Computed values

Calculations on FeB-type MnB in Pnma (+4.5% biaxial strain in the (001) plane) with PBEsol yield a volume of 9 Å³/atom. Experiment gives unstrained MnB (Pnma) a volume of 8.59 Å³/atom (300 K, diffraction). With HSEsol, we obtain for rocksalt manganese monotelluride in Fm3̄m, cubic (on the lattice of CrTe) a largest spin moment on one atom of 4.525 μB. In experiments on unstrained MnTe (NiAs type, P63/mmc), the ordered moment is 5 μB (for Mn). With rev-vdW-DF2, we obtain for monoclinic F₂Ge₂O in C2/m, monoclinic a volume of 16 Å³/atom. Calculations on cubic CFe₃Ga in Pm3̄m, cubic with PET-OMat-S (machine-learned potential) (remark: without LO-TO splitting) yield a highest zone-center phonon frequency of 666 cm-1. With PBE, we obtain for tetragonal CNNbZr in P4mm, tetragonal (-1.5% biaxial strain in the (001) plane) a computed band gap of 0.0 eV. Calculations on hexagonal FeNNa in P6₃mc, hexagonal (-1% biaxial strain in the (10-10) plane) with PBE yield a lattice constant c of 9.773 Å, a density of 4.040 g/cm³, a mean distance to the nearest neighbour of 2.056 Å, a shortest distance from Fe to its first shell of neighbours of 1.793 Å, a longest distance from Fe to its first shell of neighbours of 1.798 Å and a strain normal to the (10-10) plane of 0.619 %. Calculations on rhombohedral zinc germanium dinitride in R3m, rhombohedral with RPBE yield a formation energy of 0.0 eV/atom. Calculations on hexagonal SSeW in P6̄m2, hexagonal (-3% biaxial strain in the (0001) plane, other dimensions held) with LDA+SOC yield a hole mass (harmonic mean over directions) of 0.591 m_e. With SevenNet-0 (machine-learned potential), we obtain for tetragonal thorium digermanide in I4₁/amd, tetragonal (-2.25% biaxial strain in the (001) plane) a volume of 23 Å³/atom. Calculations on orthorhombic O₆Si₂Zr in C222, orthorhombic (+2.4% biaxial strain in the (001) plane, other dimensions held) with MS2 yield a computed smallest direct gap of 5.439 eV. With PBEsol, we obtain for orthorhombic AlInPSb in Pmm2, orthorhombic (+2.25% uniaxial strain along [100], other dimensions held) a mean distance to the nearest neighbour of 2.544 Å, a shortest distance from Al to its first shell of neighbours of 2.469 Å and a longest distance from Al to its first shell of neighbours of 2.646 Å. With r2SCAN, we obtain for orthorhombic carborundum in Pmma, orthorhombic a computed band gap of 0.0 eV. In the lab, SiC (phase not stated) shows a band gap of 3.23 eV (one of several polytypes). With PBE+U, we obtain for tetragonal CsF₈KMn₂ in P4/n, tetragonal a net magnetic moment of 0.7 μB/atom. Calculations on trigonal ordered InP₀.₅Sb₀.₅ in P3m1, trigonal (P3m1 order with 38% unlike pairs) with r2SCAN yield a volume of 30 Å³/atom. With PBEsol, we obtain for trigonal AlCCrTi in P3m1, trigonal (-3% uniaxial strain along [0001]) a mean transverse strain of 0.777 %. With PBE, we obtain for cubic Cd₄O₈SiSn in F4̄3m, cubic a volume of 13 Å³/atom.